First-principles data

[DFT-PBEsol] orthorhombic Fe3CoB4 [C2221, no. 20]: atomic volume = 8 Å^3/atom
[PET-OMAD-S (machine-learned potential)] Cr5B3 [I4/mcm]: atomic volume = 9 Å^3/atom; vs experiment: volume = 9.18 Å³/atom (diffraction)